First-principles data

MgZn4SSe4 (space group I-4m2, no. 119), uniaxial strain ε = +2% along [001]
functional: HSE06 hybrid DFT
calculated smallest direct gap: 2.623 eV
energy relative to the unstrained structure: 1.412 meV per atom
uniaxial stress σ (positive in tension): 1.004 GPa

SrMg2In (space group F-43m, no. 216)
functional: GGA-PBEsol
lowest ω_opt(Γ) (< 0 if imaginary): 110.5 cm^-1
electron-phonon coupling parameter: 0.326
mean free path of electrons at 300 K: 11.32 nm

Ag2ZnSiS4 (space group Pc)
functional: AK13
calculated smallest direct gap: 3.266 eV
experimental value: band gap = 3.28 eV (monoclinic, direct)

cubic antiperovskite Sr3GeO (space group Pm-3m, no. 221)
functional: HSE06 hybrid DFT
cell volume per atom: 25.7 A^3/atom
experimental value: Sr3GeO (Pnma): volume = 25.73 Å³/atom (diffraction)

CaMn2NP (space group Cmcm)
functional: GGA-PBEsol
ΔH_f: -0.92 eV per atom

Ti3Ge (space group Pm-3n, no. 223)
functional: mBEEF
N(E) within ~0.2 eV of E_F: 1.423 states/eV per atom

Cd4STe3 (space group Cm)
functional: Stillinger-Weber (force field)
lowest ω_opt(Γ) (< 0 if imaginary): 58.32 cm^-1

CaNiGeSi2 (space group I4mm, no. 107)
functional: HISS
calculated band gap E_g: 0.00 eV

TiSiC2 (space group P3m1, no. 156)
functional: DFT-LDA
calculated band gap E_g: 0.97 eV

Fe3Ge (space group Pm-3n)
functional: GGA-PBEsol
lowest ω_opt(Γ) (< 0 if imaginary): 114.5 cm^-1

HfAgGa (space group P-6m2)
functional: r2SCAN meta-GGA
bulk resistivity × MFP, basal plane: 18.08 10⁻¹⁶ Ω m²
(ρλ)_c: 9.571 10⁻¹⁶ Ω m²

Cs5F4I (space group C2/m, no. 12)
functional: r2SCAN meta-GGA
electron effective mass m*: 0.47 m0

Li2CdGeBr6 (space group R3, no. 146)
functional: PET-OMat-S (machine-learned potential)
K_0: 25 GPa

ZrTi2TaN4 (space group R3m)
functional: PET-OMAD-S (machine-learned potential)
C44: 186.5 GPa
Poisson's ratio (Voigt–Reuss–Hill average): 0.278
v_L (polycrystal): 7.208 km/s
S-wave velocity of the polycrystalline material: 3.996 km/s
elastic-constant Debye temperature T_D: 611.1 K

In3Al2GaSb6 (space group P31m, no. 157), +1.5% biaxial strain in (0001), no Poisson relaxation
functional: PBE0-1/3
calculated smallest direct gap: 1.767 eV
energy relative to the unstrained structure: 5.577 meV per atom
average in-plane normal stress (+ tensile, − compressive): 1.821 GPa

Hf3S2Se2Te2 (space group P3m1, no. 156)
functional: optB88-vdW
remark: without LO-TO splitting
top zone-centre optical mode: 286 cm^-1

Na2CdI4 (space group I-42m, no. 121)
functional: HSE06 hybrid DFT
calculated smallest direct gap: 4.234 eV

cubic BaCrO3
functional: r²SCAN-L
remark: not the ground state
net magnetization: 0.40 μB/atom

Zn3S2Se (space group I-4m2, no. 119), -0.5% equibiaxial strain in (100)
functional: PET-OMat-S (machine-learned potential)
cell volume per atom: 21.2 A^3/atom

Sn4AsBr5 (space group C2/m, no. 12)
functional: GW (G₀W₀@HSE06)
calculated band gap E_g: 1.19 eV

perovskite Ti3AlC, uniaxial strain ε = +1.5% along [110]
functional: GGA-PBEsol
cell volume per atom: 14.3 A^3/atom

Ir3Cu (space group P4/mmm, no. 123)
functional: vdW-DF-C09
cell volume per atom: 13.5 A^3/atom

AgBO2 (space group Cc, no. 9)
functional: GGA-PBEsol
cell volume per atom: 14.3 A^3/atom

HfAuAl (space group P-6m2, no. 187)
functional: MACE-MPA-0 (machine-learned potential)
K_0: 144 GPa